DFT results

| compound | symmetry | case | functional | remark | result | lab value |
|---|---|---|---|---|---|---|
| C1 Ge3 Si3 Sn1 | Cm | uniaxially strained by +1.5% along [010] | DFT-PBE | - | unit-cell parameter a 12.73 Å; length of lattice vector b 3.846 Å; lattice parameter c 6.758 Å; crystal density 4.416 g/cm3; mean distance to the closest neighbouring atom 2.225 Å; shortest Sn–X distance (X in the first shell) 2.260 Å | - |
| SrSnTi2O6 | P4/mmm | - | SevenNet-0 (machine-learned potential) | without LO-TO splitting | highest phonon wavenumber at q = 0 (without LO–TO splitting) 672 cm⁻¹ | - |
| Te5 Tl2 | I4/m | - | r²SCAN+rVV10 | - | elastic constant C33 49.50 GPa; elastic constant C44 11.42 GPa; polycrystalline Poisson's ratio ν (Hill average) 0.217; longitudinal wave speed cL in a polycrystal 2.373 km/s; transverse wave speed cT in a polycrystalline solid 1.426 km/s; θD^el 143.4 K | - |
| ordered Sn0.5Ge0.5N | R3m | - | DFT-PBE | - | conduction-band effective mass 0.30 m_e | - |
| Ga2 Li1 Pd1 | Fm-3m | - | vdW-DF2 | - | volume 17.2 A^3/atom | volume = 13.87 Å³/atom (diffraction) |
| Cd4 Mg1 Te6 Zn1 | Cm | under biaxial strain of -0.5% in the (001) plane | DFT-PBE | - | theoretical VBM–CBM gap 0.84 eV | - |
| Cu4 Ga3 O8 Sc1 | P-3m1 | - | DFT-r2SCAN | - | theoretical VBM–CBM gap 1.06 eV | - |
| B4 N5 Sc1 | R3m | - | DFT-PBEsol | - | volume 7.2 A^3/atom | - |